Computed values

Compound, Space group, System, Method, Result, measured
SnSr, "Cmcm, No. 63", (010) face, DFT-PBE, work function 2.18 eV, -
Si(O)(O)–NH–Si(O) dimer terminated by HO on the left and CH₃ on the right at a strain of +0.5%, -, -, DFT-PBE, strain and crowding energy 1.33 eV per dimer; ionisation energy 4.29 eV, -
Br₂Na₂OTl₂, "I4/mmm, No. 139", -, rev-vdW-DF2, formation energy -1.15 eV per atom, -
CeGe₂Ni₂, "I4/mmm, No. 139", -, DFT (r2SCAN), formation energy -0.69 eV per atom, -
ThN2H2, P21/m, -, hybrid DFT (HSE06), calculated least direct gap 4.00 eV, -
methyldichloroborane at a temperature of 100 °C, -, -, B3LYP-D3(BJ) saddle energies with OrbMol vibrations in transition-state theory, log10 of the selectivity for oxide -5.30, -
BrC₂ClPa₂, "P4mm, No. 99", -, BEEF-vdW, calculated band gap 0.92 eV, -
Mg₄O₁₂Pb₃Ti, "R3, No. 146", -, r²SCAN+rVV10, volume 11.5 Å³ per atom, -
scandium oxyfluoride, "Fdd2, No. 43", -, DFT (r2SCAN), bulk modulus 157 GPa, -
AcBeGe, P-6m2, -, DFT (r2SCAN), volume 22.8 Å³ per atom, -
CaO₆Sr₃Ti, "R-3c, No. 167", -, "the learned potential PET-MAD, at its own relaxed structure and not DFT's", "volume in a learned potential, at its own relaxed structure 14.28 Å³ per atom; formation energy in a learned potential, at its own relaxed structures -3.241 eV per atom; energy above rivals in a learned potential, at its own relaxed structures 31 meV per atom", -
LaMgSi, "P6₃/mmc, No. 194", -, DFT (r2SCAN), formation energy -0.52 eV per atom, -
AgAuI2, Ibam, -, r²SCAN+rVV10, formation energy -0.16 eV per atom, -
gold, -, (100) face, DFT (r2SCAN), work function 5.11 eV, work function = 5.22 eV ((100) face)
Si_(1−x)Ge_x (x = 5%) doped with 10^16.1 cm⁻³ In and grown at 580 °C, -, -, VASP (PBEsol), log10 of the holes per cm³ 16.41; acceptor level 0.0710 eV; supersaturation 0.313 eV, -
three-coordinated fluorine with a neighboring yttrium atom in a 2 nm HfO₂ dielectric with a 1.17 nm SiO₂ underlayer, -, -, "VASP (PBEsol, Makov-Payne)", binding energy 0.518 eV; log10 of the threshold drift in mV -0.871; log10 of the gate leakage in A/cm² -2.36; log10 of the telegraph noise in µV 1.82, -
Na2HfO3, C2/c, -, DFT (r2SCAN), magnetic moment 0.00 μB per atom, -
dinickel silicide, "Pnma, No. 62", "(013) face, no spin", DFT (r2SCAN), surface energy 1.92 J/m², -
Ni4Al3Si, R3, -, DFT (r2SCAN), formation energy -0.63 eV per atom, -
1e15 cm⁻³ doped Al₂Ga₂As₃P of thickness 1.6 µm, -, -, golden-rule ionisation rates on PBE orbitals with energies matched to HSE06, electrons' ionisation threshold 3.31 eV, -
Ca₄H₂O₅, "P-3m1, No. 164", -, r²SCAN+rVV10, density 3.02 g/cm³; energy above competing phases 11 meV/atom; cohesive energy 5.24 eV/atom, -
Ir₂NiRh, "P4/nmm, No. 129", (111) face, RPBE, adsorption energy of N by RPBE -0.18 eV; adsorption energy of O by RPBE 0.10 eV; adsorption energy of N less that of O by RPBE -0.29 eV, -
C₂NiTc₄, "C2/m, No. 12", -, DFT (r2SCAN), formation energy 0.05 eV per atom, -
Re₂Sc, "P6₃/mmc, No. 194", (10-10) face, DFT-PBE, work function 3.73 eV, -
lithium metagermanate, "C2/m, No. 12", -, PBE0, magnetic moment 0.00 μB per atom, -
Pd2Pt3Ga, C2/m, -, DFT (r2SCAN), density 16.05 g/cm³; energy above competing phases 47 meV/atom; cohesive energy 4.97 eV/atom; states at Fermi level 0.89 per eV per atom, -
LiTe₂Y, "P3m1, No. 156", -, hybrid DFT (HSE06), calculated least direct gap 2.96 eV, -
BaAu2, P6/mmm, -, DFT-PBE, volume 29.1 Å³ per atom, volume = 27.44 Å³/atom (diffraction)
GaAlS3, Cmc21, (010) surface, r²SCAN+rVV10, semilocal electron affinity 3.78 eV; semilocal ionisation energy 6.58 eV, -
CdOS₂₅Zn₂₅, "R3, No. 146", -, DFT-PBEsol, magnetic moment 0.00 μB per atom, -
ScZrV2Ge2, P4mm, -, "a learned potential, which relaxed it where DFT didn't", "volume, as a learned potential alone relaxes it 16.86 Å³ per atom; formation energy, as a learned potential alone relaxes it -0.682 eV per atom; energy above rivals, as a learned potential alone relaxes it 14 meV per atom", -
Pt₂Th, "I4/mmm, No. 139", -, DFT (r2SCAN), formation energy -1.33 eV per atom, -